Simulation summary

At the PBE+SOC level, InP shows a calculated Eg (direct) of 0.419 eV. Experiment gives it a band gap of 1.35 eV (cubic (-43m)).
According to HSE06@PBE, Ga₃PAs₂ (Imm2, orthorhombic) has a calculated bandgap energy of 1.7 eV.
According to PET-MAD-S 1.6 (machine-learned potential), In₂Ga₄PAs₅ (Pm, monoclinic) ((001)-plane biaxial strain: +0.8%) has an atomic volume of 24 Å³ per atom.
According to AM05, Sr2TiNbO6 (P4/mmm) (-3% biaxial strain in the (001) plane) has a D(E) averaged from about 0.2 eV below to about 0.2 eV above EF of 0.186 states/eV per atom.
At the r2SCAN level, ordered Si₀.₅Ge₀.₁₂₅Sn₀.₃₇₅ (P2, monoclinic) ([010] axis strained uniaxially by +3%) shows an atomic volume of 26 Å³ per atom.
At the HSE06 level, BiVO₄ (P4/nbm, tetragonal) (+2% (001) biaxial strain, out-of-plane dimension fixed) shows a calculated bandgap energy of 2.5 eV.
At the HSE06@PBE level, AlN ((0001)-plane biaxial strain: +2.4%) shows a calculated bandgap energy of 5.0 eV. In experiments on unstrained AlN (2H, P63mc), the band gap is 6.2 eV (300 K).
At the r2SCANh level, ordered Sc₀.₅Al₀.₅N (C2, monoclinic) shows a calculated bandgap energy of 2.1 eV.
According to PBE, InAlPSb (Pmm2, orthorhombic) has a compression modulus of 54 GPa.
At the rev-vdW-DF2 level, half-Heusler TiCoSb (F-43m) shows an atomic volume of 17 Å³ per atom.
According to HSE06@PBE, ordered Ge₀.₅Si₀.₅O₂ (F-43m, cubic) has a calculated bandgap energy of 6.3 eV.
According to MEAM (force field), MnFeCoNi (P2/m, monoclinic) ((001)-plane biaxial strain: -0.75%) has an atomic volume of 11 Å³ per atom.
At the GFN1-xTB (tight binding) level, SiC (P3m1, trigonal) shows a compression modulus of 204 GPa. Measurements on SiC (phase not stated) find a bulk modulus of 230.2 GPa (Birch-Murnaghan fit to 68.4 GPa with K0' = 4, diamond anvil cell compression).
At the PBE+U level, NaV₃Ni₂O₈ (Cm, monoclinic) shows a largest atomic spin magnetic moment of 1.820 μB.
According to r2SCAN, AgPO3 (Fd-3m) has an atomic volume of 10 Å³ per atom. Experiment gives AgPO3 (P21/c) a volume of 13.11 Å³/atom (diffraction).
According to LDA, CaHgGeSe₃ (P-6, hexagonal) has an effective mass of electrons of 1.49 m_e.
At the r2SCAN level, ordered PtSe₁.₅Te₀.₅ (P-3m1, trigonal) shows a calculated bandgap energy of 0.0 eV.
According to MACE-MPA-0 (machine-learned potential), TaNb3As2Sb2 (Cm) has an E_form of -0.3 eV atom⁻¹.
According to GW (G0W0 from PBE), Al3PAsSb (P3m1) (at 6 GPa) has a calculated bandgap energy of 0.9 eV.
At the PET-MAD-S 1.6 (machine-learned potential) level, CoNiCuAl3 (Amm2) (+1.5% shear strain between [100] and [001]) shows an E(ε) − E(0) of 1.081 meV atom⁻¹ and a stress in shear of 1.925 GPa.
According to PBE, Ru₃Pt (Imm2, orthorhombic) ((001)-plane biaxial strain: +1.5%) has an atomic volume of 15 Å³ per atom.
At the PBEsol level, NaLiBa6N2 (P-6m2) (+3% biaxial strain in the (0001) plane) shows a strain along the (0001) plane normal of -0.229 %.
At the PBE level, InGaN2 (Cm) (+3% uniaxial strain along [100], other dimensions held) shows an E(ε) − E(0) of 8.820 meV atom⁻¹ and an axial stress under uniaxial loading (tensile positive) of 6.847 GPa.
At the LDA level, PtMn₃ (Pm-3m, cubic) (remark: not the ground state; doubtful) shows an atomic volume of 11 Å³ per atom. When it is measured, the volume is 14.08 Å³/atom (diffraction).
At the PET-OMAD-S (machine-learned potential) level, Sn₂Pb₃Si₃ (P3m1, trigonal) shows an E_form of 0.2 eV atom⁻¹.
At the rigid-ion Morse (force field) level, K2NiF4-type Sr₂TiO₄ (at 2 GPa) shows an atomic volume of 14 Å³ per atom. Experimentally, Sr2TiO4 (I4/mmm) at ambient pressure has a volume of 13.58 Å³/atom (diffraction).
According to PBE, Na₂P₂Te₃S₃ (Cm, monoclinic) has an average distance from the Na site to its 4 nearest neighbors of 3.124 Å.
According to MACE-MPA-0 (machine-learned potential), MgSnN₂ (P3m1, trigonal) ((11-20)-plane biaxial strain: -0.8%) has an E(ε) − E(0) of 1.095 meV atom⁻¹ and a mean in-plane stress σ∥ (positive = tensile) of -1.508 GPa.
According to GLLB-SC, ordered Hg₀.₃₇₅Zn₀.₆₂₅S (P3m1, trigonal) ((0001)-plane biaxial strain: +3%) has a calculated bandgap energy of 1.4 eV.
According to PBEsol, ScTaO₄ (P2₁, monoclinic) has an atomic volume of 11 Å³ per atom.
According to LDA, Ca₂TaPbO₆ (P4/mmm, tetragonal) (at 2.5 GPa) has a D(E) averaged from about 0.2 eV below to about 0.2 eV above EF of 0.058 states/eV per atom.
According to PBEsol, ordered Hf₀.₂₅Ti₀.₇₅O₂ (C222, orthorhombic) (uniaxial ε_[100] = +2.25%, ε⊥ = 0) has an E(ε) − E(0) of 5.172 meV atom⁻¹ and an axial stress under uniaxial loading (tensile positive) of 6.518 GPa.